DFT results

With WC, we obtain for the (100) surface plane of HfTiO4 in P2_1 (14.8 Å thick film) a VBM depth below vacuum of 7.32 eV.
Calculations on an ultrathin sheet of WSTe with HSE06@PBE (remark: doubtful) yield a VBM depth below vacuum of 4.59 eV.
With r2SCAN meta-GGA, we obtain for the (100) surface of lautite (CuAsS) in Pnma (5.7 Å film) a VBM depth below vacuum of 4.58 eV.
Calculations on an ultrathin sheet of Hf2Zr3S10 in C2/m (thickness 1 layer) with vdW-DF-cx yield a VBM depth below vacuum of 6.38 eV.
With DFT-LDA, we obtain for the (11-20) surface plane of In5NAs4 in R3m (8.5 Å thick film) a VBM depth below vacuum of 5.16 eV.
Calculations on the (111) surface plane of diamond-cubic Ge (H-terminated 6.6 Å slab) with GGA-PBE yield a VBM depth below vacuum of 4.68 eV.
Calculations on an ultrathin sheet of MgAl2H8 in P-3m1 (3-layer) with PBEsol+D3(BJ) yield a VBM depth below vacuum of 7.59 eV.
Calculations on the (11-20) surface plane of YScInN3 in P3m1 (6.6 Å thick film) with r2SCAN meta-GGA yield a VBM depth below vacuum of 3.88 eV.
Calculations on an ultrathin sheet of Sn3S2Se4 in R3 (2-layer) with HSE06@PBE (remark: doubtful) yield a VBM depth below vacuum of 6.75 eV.
With r2SCAN meta-GGA, we obtain for a (100) slab of SnO2 (roughly 12 Å in thickness, outermost O sites occupied by S) a VBM depth below vacuum of 6.35 eV.
With DFT-LDA, we obtain for the (11-20) surface of InVC2 in R3m (10.2 Å film) a VBM depth below vacuum of 4.49 eV.
Experiment gives Sn3N4 (Fd-3m) an ionisation energy of 5.9 eV (film). Calculations on the (0001) surface plane of β-Sn3N4 in P6_3/m (8.7 Å thick film) with LAK yield a VBM depth below vacuum of 5.91 eV.